DFT results

Au3BaK2Sb3 (space group P6_3/mcm) was studied in r2SCAN+rVV10, where its E_f equals -0.63 eV per atom.
Within r²SCAN, BaH6Na2Sr (space group R3) is found to have an E_f of -0.45 eV per atom.
HNiTa2 (space group I4/mcm) was studied in r²SCAN, where its E_f equals -0.26 eV per atom.
AlCsSe2 (space group C2/c) was studied in r2SCAN+rVV10, where its E_f equals -1.39 eV per atom.
OsSTi (space group F-43m) was studied in GGA-PBEsol, where its E_f equals -0.28 eV per atom.
Within r2SCAN+rVV10, CaNaP2Pt2 (space group P-6m2) is found to have an E_f of -0.90 eV per atom.
InSe2Y (space group R-3m) was studied in r2SCAN+rVV10, where its E_f equals -1.50 eV per atom.
MgRhSb (space group F-43m) was studied in r²SCAN, where its E_f equals -0.57 eV per atom.
Within r²SCAN, LiN2Nb (space group Pnma) is found to have an E_f of -1.14 eV per atom.
Within r²SCAN, BCdKS3 (space group P1) is found to have an E_f of -0.85 eV per atom.
NNb2Se2 (space group R-3m) was studied in r2SCAN+rVV10, where its E_f equals -1.08 eV per atom.
BaGaSn (space group P3m1) was studied in r2SCAN+rVV10, where its E_f equals -0.68 eV per atom.
Within r²SCAN, RhSb3 (space group Im-3) is found to have an E_f of -0.44 eV per atom. When RhSb3 (Im-3) is measured, the formation enthalpy is -135.2 kJ/mol (powder, high-temperature direct synthesis calorimetry).
CsTlO2 (space group R-3m) was studied in r²SCAN, where its E_f equals -1.03 eV per atom.
Cs2MgMnCl6 (space group Fm-3m) was studied in r2SCAN+U, where its E_f equals -2.09 eV per atom.
Li3CuBr3Cl (space group P3m1) was studied in r2SCAN+rVV10, where its E_f equals -1.45 eV per atom.
Within r²SCAN, Ca2CdMg2 (space group I4/mmm) is found to have an E_f of -0.19 eV per atom.
Within r2SCAN+rVV10, SnTeZr (space group P4/nmm) is found to have an E_f of -0.83 eV per atom.
CsAsO2 (space group Pc) was studied in r2SCAN+rVV10, where its E_f equals -1.66 eV per atom.
Within r²SCAN, FO6P2Y (space group I-42d) is found to have an E_f of -2.97 eV per atom.
SrTe2Tl2 (space group P-3m1) was studied in r²SCAN, where its E_f equals -1.00 eV per atom.
Within r²SCAN, CdTiO3 (space group Pnma) is found to have an E_f of -2.52 eV per atom. As measured, CdTiO3 (R-3) has a formation enthalpy of -1231 kJ/mol (298 K, Barin's thermochemical tables).
Within r2SCAN+rVV10, SSnSr3 (space group Pnma) is found to have an E_f of -1.40 eV per atom.
Ru2TaTb (space group Fm-3m) was studied in r²SCAN, where its E_f equals -0.37 eV per atom.
AlF3O3W (space group R3) was studied in r²SCAN, where its E_f equals -3.03 eV per atom.
BrHg (space group I4/mmm) was studied in r2SCAN+rVV10, where its E_f equals -0.49 eV per atom. In experiments on it, the formation enthalpy is -206.9 kJ/mol for Hg2Br2 (tetragonal).
Within r2SCAN+rVV10, F6Hg2NeSb (space group P2/m) is found to have an E_f of -1.81 eV per atom.
Within r²SCAN, Zn4Al4Mo3O16 (space group P63mc) is found to have an E_f of -2.42 eV per atom.
AuMg6Sb2 (space group P6_3/mcm) was studied in r²SCAN, where its E_f equals -0.04 eV per atom.
Within r2SCAN+rVV10, H9K3Mo (space group P6_3/mmc) is found to have an E_f of -0.32 eV per atom.
F4N2SrTh2 (space group I4/mmm) was studied in r2SCAN+rVV10, where its E_f equals -3.54 eV per atom.
Within r²SCAN, Ga4O8Si3 (space group P-1) is found to have an E_f of -2.06 eV per atom.